Compound	Symmetry	System	Method	Remark	Result	measured
PtRuGeSi	Pmn21	-	LDA	-	E_form -0.5 eV per atom	-
BP	P-6m2	+2% biaxial strain in the (0001) plane, other dimensions held	LDA	-	electron band mass 0.31 m_e	unstrained BP (zincblende, F-43m): electron mass 0.67 m_e (300 K)
Cd2SeTe	P-4m2, #115	-	r2SCAN+rVV10	-	calculated minimum vertical band gap 0.867 eV	-
Sn5SiGe6	P3m1	-	PBEsol	-	mean atomic volume 27 Å^3/atom	-
Ga2Sc3YN6	P3m1, #156	-	PBEsol	-	mean atomic volume 11 Å^3/atom	-
Ni2LiSi	P63/mmc, #194	-	SevenNet-l3i5 (machine-learned potential)	-	mean atomic volume 12 Å^3/atom	-
cubic perovskite AlLaO3	-	uniaxial strain ε = -1.5% along [111]	PBEsol	-	a 3.770 Å; density 6.632 g/cm3; avg. NN distance rNN 2.038 Å; shortest Al–X distance (X in the first shell) 1.885 Å; longest Al bond length in the first coordination shell 1.885 Å; mean lateral strain ε_lat 0.311 %	unstrained AlLaO3 (cubic perovskite, Pm-3m): a = 3.791 Å; unstrained AlLaO3 (perovskite, R-3c): density 6.532 g/cm³ (from unit-cell volume)
InAl2	I4/mmm	at 8 GPa	PBEsol	without LO-TO splitting	highest Γ-point phonon frequency 318 cm-1	-
Ca2FeGe2O7	P-421m	-	r²SCAN	-	largest local spin magnetic moment μ_spin 3.590 Bohr magnetons	-
anti-Ruddlesden-Popper Ca4Sb2O	I4/mmm, #139	-	PBE	-	mean atomic volume 26 Å^3/atom	volume 25.53 Å³/atom (diffraction)
ZnMgO2	R3m, #160	under biaxial strain of +2.4% in the (0001) plane	PBEsol	-	mean atomic volume 12 Å^3/atom	-
β-Mg3As2	P-3m1	-	LAK	doubtful: it includes the strain energy of another functional's geometry	E_form -0.6 eV per atom	Mg3As2 (phase not stated): formation enthalpy -440 kJ/mol, or -0.91 eV/atom (298 K, Knudsen effusion mass spectrometry)